Zn2CoMnO4 (#7) by r2SCAN+U+rVV10 -> calculated band gap 0.91 eV
Y4Ga3 (P4/mmm) by r2SCAN -> calculated band gap 0.00 eV
Ca5Sb2Te3Cl10 (#164) by HSE06 -> calculated band gap 1.14 eV
K3BAs2 (#71) by HSE06 -> calculated band gap 1.88 eV
CoRhGe2 (#11), no spin by r2SCAN -> calculated band gap 0.00 eV
Na3BiMg2O6 (#12) by r2SCAN -> calculated band gap 1.92 eV
LuPaIr2 (#14) by PBEsol -> calculated band gap 0.00 eV
Li2TiN2 (#15) by an optimally tuned hybrid -> calculated band gap 1.96 eV
Al3B2P5O20 (#1) by HSE06 -> calculated band gap 8.18 eV
potassium tetrachloropalladate(II) (#123) by HSE06+D3 -> calculated band gap 3.14 eV [lab value: optical gap 1.83 eV (single crystal, 8 K, optical absorption)]
PbHgF6 (#148) by PBEsol -> calculated band gap 1.26 eV
SbSF (#4) by HSE06 -> calculated band gap 2.01 eV
LiAgTe (#216) by HSE06 -> calculated band gap 1.62 eV
Cr2H3(NH2)3 (R3m) by r2SCAN+rVV10 -> calculated band gap 2.64 eV
TaIrSi (F-43m) by HSE06 -> calculated band gap 1.45 eV
BaIn2GeS6 (#1) by HSE06 -> calculated band gap 3.18 eV
Cs2YbCl4 (I4/mmm) by HSE06 -> calculated band gap 2.77 eV
Cs2Ge2O3 (#199) by r2SCAN+rVV10 -> calculated band gap 1.84 eV
rubidium hexafluorotantalate (#194) by HSE06 -> calculated band gap 8.72 eV
LaRh2Ga3 (#65) by PBE -> calculated band gap 0.00 eV
Lu2AuO2F3 (#166) by HSE06 -> calculated band gap 4.01 eV
KCu5S4 (Amm2), no spin by r2SCAN -> calculated band gap 0.00 eV
manganese telluride (#62) by r2SCAN+rVV10 -> calculated band gap 1.81 eV [lab value: MnTe (P63/mmc): band gap 1.3 eV (roughly, an indirect gap, at liquid-helium temperature, on a bulk sample)]
RbLuI4 (#13) by HSEsol -> calculated band gap 4.36 eV